Sc2HfO5 [#15] was studied in DFT-r2SCAN, where its atomic volume equals 12.3 Å^3/atom.
boron monophosphide (BP) [#186] was studied in DFT-r2SCAN, where its atomic volume equals 11.7 Å^3/atom. Measurements on BP (F-43m) find a volume of 11.77 Å³/atom (diffraction).
Within DFT-r2SCAN, BiIn2O3F3 [#2] is found to have an atomic volume of 13.6 Å^3/atom.
CaNi3O7 [#148] was studied in r²SCANh, where its atomic volume equals 11.1 Å^3/atom.
Cs2InAlO4 [#20] was studied in DFT-HSE06, where its atomic volume equals 19.3 Å^3/atom.
Within OFR2, RhPtBi2 [#164] is found to have an atomic volume of 21.6 Å^3/atom.
Within HSE06+D3, Be5SeS4 [#160] is found to have an atomic volume of 14.3 Å^3/atom.
Sc2BeAs [#59] was studied in DFT-PBEsol, where its atomic volume equals 18.5 Å^3/atom.